First-principles data

- Li2NbBiO6 (11-20) surface [R-3, rhombohedral], 7.9 Å film: PBEsol ionisation energy 7.0 eV
- SnSeS (110) surface [Imma, orthorhombic], 8.0 Å film: r2SCAN ionisation energy 6.1 eV
- w-boron nitride (11-20) surface [P6_3mc, hexagonal], 8.9 Å film: PBE ionisation energy 6.6 eV
- Ga2Al2P3As (010) surface [Cm, monoclinic], 9.8 Å film: PBE ionisation energy 5.4 eV
- Si3Ge2Sn (11-20) surface [P3m1, trigonal], 4.0 Å film, hydrogen-capped: r2SCAN ionisation energy 5.2 eV
- ilmenite-type LiNbO3 [R-3], (11-20) surface, 7.8 Å film: PBEsol ionisation energy 7.0 eV
- YSc2N3, (110) film, about 9 Å thick ({100} on the underlying cubic axes), with Ga for the outermost Y: PBE ionisation energy 4.4 eV
- gallium(II) sulfide [P-6m2, hexagonal], atomically thin sheet, 2 layers: LDA ionisation energy 6.0 eV; vs experiment: GaS (P63/mmc): ionisation energy = 6.5 eV (ultraviolet photoemission in ultrahigh vacuum)
- Li2SnN2 (10-11) surface [P-3m1, trigonal], 10.1 Å film: PBE0@PBE ionisation energy 4.9 eV
- ordered GeS0.5Se0.5, atomically thin sheet: HSE06@PBE ionisation energy 4.4 eV
- LiCuHf2Se5 [Cmcm], sheet, 2 layers: PBE+D3(BJ) ionisation energy 4.6 eV
- ordered Ge0.4Si0.6 (001) surface [C2/m, monoclinic], 16.0 Å film, hydrogen-capped: LDA ionisation energy 4.6 eV
- tantala (010) surface [Pmmn, orthorhombic], 13.1 Å film: revPBE ionisation energy 5.2 eV
- monoclinic copper germanium sulfide (010) surface, 11.2 Å film: r2SCAN ionisation energy 5.2 eV
- ThTe2I2 [C2/m, monoclinic], atomically thin sheet, 1 layer: HSE06 ionisation energy 6.0 eV
- BaCdPF [P4/nmm], (100) surface, 6.4 Å film: BLYP ionisation energy 3.2 eV
- InGaAsSb (11-20) surface [R3m, rhombohedral], 6.6 Å film: PBE ionisation energy 4.8 eV
- LuAuSn [F-43m], (110) surface, 4.7 Å film: PBE ionisation energy 3.8 eV
- SrCaPCl [P4/mmm], (110) surface, 15.2 Å film: PBEsol ionisation energy 3.3 eV
- Bi2BrICl4, atomically thin sheet: PBE+D3(BJ) (remark: doubtful) ionisation energy 7.3 eV
- lead(II) bromide [Cmce, orthorhombic], atomically thin sheet, 1 layer: LDA ionisation energy 7.2 eV
- ferroelectric LiTaO3 [R3c], (11-20) surface, 5.2 Å film: WC ionisation energy 6.2 eV
- NaNbO3, (10-11) film, about 9 Å thick, with S for the outermost O: HSE06@PBE ionisation energy 7.1 eV
- SiSn [Pmma], (001) surface, 12.2 Å film, hydrogen-capped: rSCAN ionisation energy 4.6 eV
- bismuth telluride [R-3m, rhombohedral], atomically thin sheet, 3 layers: vdW-DF-cx ionisation energy 5.0 eV; vs experiment: Bi2Te3 (R-3m): ionisation energy = 5.3 eV (photoemission threshold)
- InGaO3 [R-3], (0001) surface, 14.0 Å film: HSE06@PBE ionisation energy 7.3 eV
- ordered Mg0.5Hg0.5Te (11-20) surface [R3m, rhombohedral], 6.9 Å film: r2SCAN ionisation energy 5.5 eV
- InAl4P2As3 (11-20) surface [R3m, rhombohedral], 4.0 Å film: PBE ionisation energy 5.8 eV
- orthorhombic calcium chloride (010) surface [Pnnm, orthorhombic], 16.0 Å film: PBEsol ionisation energy 7.8 eV
- beta-PbO [Pbcm], sheet, 1 layer: r²SCAN+rVV10 ionisation energy 5.1 eV
- In6SbAs2P3 (10-10) surface [P31m, trigonal], 13.0 Å film: r2SCAN ionisation energy 5.2 eV
- pseudobrookite-type trititanium pentoxide (001) surface, 4.9 Å film: r2SCAN ionisation energy 4.8 eV